Computed values

TiMoN2 (Cc) was studied in PET-OMat-S (machine-learned potential), where its atomic volume equals 10.0 Å^3/atom. Within MEAM (force field), Pd (Fm-3m) (-1% biaxial strain in the (001) plane) is found to have an atomic volume of 14.6 Å^3/atom. Measurements on unstrained Pd (Fm-3m) find a volume of 14.71 Å³/atom (diffraction). IrCo (R-3m) (under biaxial strain of -1.6% in the (0001) plane) was studied in WC, where its density of states within about 0.4 eV of the Fermi energy equals 1.262 states/eV per atom and its largest atomic spin magnetic moment equals 1.379 μB. Within DFT (PBEsol), Zr3N2 (R3m) is found to have a density of states within about 0.2 eV of the Fermi energy of 0.724 states/eV per atom. KScHf2O6 (Pmm2) was studied in r2SCAN meta-GGA (remark: doubtful), where its ΔH_f equals -3.42 eV/atom. Within DFT (PBEsol), Ti5Co11 (P4mm) (under biaxial strain of +0.8% in the (100) plane) is found to have a c-axis length of 14.12 Å, a D_calc of 7.960 g/cm³, a nearest-neighbor distance averaged over all atoms of 2.448 Å, a shortest bond length from Ti to its first coordination sphere of 2.382 Å, a longest center-to-vertex distance in the Ti coordination polyhedron of 2.833 Å and a strain perpendicular to the (100) plane of -0.983 %. Within PET-OMat-S (machine-learned potential), Sr2ZrTiO6 (Fm-3m) (uniaxially strained by +3% along [111]) is found to have a strain energy per atom of 7.410 meV per atom and a uniaxial stress σ (positive in tension) of 5.807 GPa. Heusler Co2FeSi was studied in DFT-LDA, where its ΔH_f equals -0.39 eV/atom. Experimentally, Co2FeSi (Fm-3m) has a formation enthalpy of -154 kJ/mol (powder, 298 K, high-temperature direct synthesis calorimetry). Within DFT (PBEsol), Li2SrSnS4 (I-42m) (+1.2% uniaxial strain along [100]) (remark: doubtful) is found to have an electron effective mass m* of 0.48 m0. Mg7MnAs4 (P-42m) was studied in MACE-MPA-0 (machine-learned potential), where its atomic volume equals 22.7 Å^3/atom. Within PET-OMAD-S (machine-learned potential), ScInO3 (R3c) (under biaxial strain of -1.5% in the (0001) plane) is found to have an atomic volume of 12.0 Å^3/atom. Within HSE06@PBE, BaCdOS (Cmcm) is found to have a computed direct band gap of 2.744 eV.